DFT results

Experiment gives WSi2 (I4/mmm) a volume of 13.48 Å³/atom (diffraction). Calculations on cubic WSi2 in Fm-3m, no. 225 with r2SCAN yield a V/N of 17 Å3/atom.
Calculations on orthorhombic Fe5Pt2Ni4Ag in Pmm2, no. 25 with MACE-MPA-0 (machine-learned potential) yield a formation energy per atom of 0.0 eV per atom.
Measurements on WSSe (alloy, P63/mmc) find an optical gap of 1.77 eV (1 layer, micro-photoluminescence peak). With PBEsol, we obtain for rhombohedral WSSe in R3m, no. 160 a calculated minimum direct energy gap of 1.807 eV.
Calculations on monoclinic TiNbO4 in P2_1/c, no. 14 with PBE yield a volumetric mass density of 5.448 g/cc, a nearest-neighbor distance averaged over all atoms of 2.033 Å, an a-axis length of 4.993 Å, a unit cell dimension b of 5.006 Å, a cell parameter along the c axis of 4.995 Å and a β (conventional cell) of 90.05 °.
Calculations on hexagonal Ta2NbN3 in P-6, no. 174 (+2% biaxial strain in (10-10), no Poisson relaxation) with PET-MAD-S 1.6 (machine-learned potential) yield a strain energy of 17.53 meV atom⁻¹ and a mean in-plane stress (negative in compression) of 11.98 GPa.
Calculations on InGaSSe in Pm (+1.5% uniaxial strain along [100]) with r²SCAN+D4 yield a harmonic mean of the directional hole effective masses of 0.296 m0.
Calculations on KNaMg2As2 in P4mm with PET-OMAD-S (machine-learned potential) yield a formation energy per atom of -0.6 eV per atom.
With Buckingham (force field), we obtain for TiO2(B) (biaxial ε_∥ = +2.4%, (010) plane) a strain energy of 15.23 meV atom⁻¹ and a mean in-plane stress (negative in compression) of 8.105 GPa.
With PBE, we obtain for MgZnO2 in R3m (-1.5% biaxial strain in the (0001) plane) a V/N of 12 Å3/atom.
Calculations on WRuP2 in Pmn21 (+1.5% shear strain between [100] and [001]) with PBEsol yield a nearest-neighbor distance averaged over all atoms of 2.432 Å, a smallest first-neighbour distance of tungsten of 2.440 Å and a maximum first-shell bond length around tungsten of 2.476 Å.
With r2SCAN, we obtain for tetragonal ordered Sn0.125Si0.875 in I-42m, no. 121 a θ_D from elastic constants of 529.9 K.
With r2SCAN, we obtain for rhombohedral Nb3VC2N2 in R3m, no. 160 (keeping the Hf3VC2N2 lattice) a nearest-neighbor distance averaged over all atoms of 2.201 Å and an average Nb-site bond length (6 nearest neighbors) of 2.251 Å.
Calculations on AuSn8Sb in C222 (-1.5% biaxial strain in the (001) plane) with PBE yield a V/N of 28 Å3/atom.
Calculations on cubic ordered BaHf0.5Zr0.5O3 in Fm-3m, no. 225 (biaxial ε_∥ = +0.5%, (001) plane) with PBEsol yield a strain energy of 0.731 meV atom⁻¹ and a mean in-plane stress (negative in compression) of 1.829 GPa.
Calculations on monoclinic Cu2IrAg in C2/m, no. 12 with PBEsol yield a V/N of 14 Å3/atom.
With GFN1-xTB (tight binding), we obtain for monoclinic ordered AlP0.25As0.75 in Cm, no. 8 (remark: without LO-TO splitting) a maximum zone-center phonon frequency (no LO-TO splitting) of 402 cm⁻¹.
In the lab, AgCl (Fm-3m) shows a volume of 21.33 Å³/atom (diffraction). Calculations on B3 AgCl with RPBE yield a V/N of 30 Å3/atom.
With PET-MAD-S 1.6 (machine-learned potential), we obtain for monoclinic ordered W0.5Mo0.5Si2 in C2/m, no. 12 a V/N of 13 Å3/atom.
Experiment gives LuTaO4 (P2/c) a volume of 11.92 Å³/atom (diffraction). Calculations on tetragonal LuTaO4 in P-4m2, no. 115 with PET-OMAD-S (machine-learned potential) yield a V/N of 11 Å3/atom.
Calculations on AlB2-type ZrB2 with PBE yield an average DOS within approximately ±0.2 eV of the Fermi level of 0.104 states/eV per atom, a direction-averaged Drude plasma frequency of 4.461 eV, an ab-plane unscreened plasma frequency of 4.542 eV, an unscreened plasma frequency along c of 4.293 eV, a ρ × λ (directional average) of 22.73 10⁻¹⁶ Ω m² and a basal-plane resistivity scaling figure of merit (ρ_0λ) of 21.87 10⁻¹⁶ Ω m².
Calculations on trigonal GeBi4Te7 in P-3m1, no. 164 (under an applied pressure of 3 GPa) with r2SCAN yield a harmonic mean of the directional hole effective masses of 0.037 m0.
Calculations on BiSc2F9 in Cmmm with PBE yield a calculated minimum direct energy gap of 4.786 eV.
With MACE-MPA-0 (machine-learned potential), we obtain for trigonal TiMoN2 in P-3m1, no. 164 (uniaxial strain ∥ [1-100]: +1%) a V/N of 10 Å3/atom.
With GW (G0W0@LDA), we obtain for MoSeTe in P63mc (remark: doubtful) a calculated bandgap of 0.9 eV.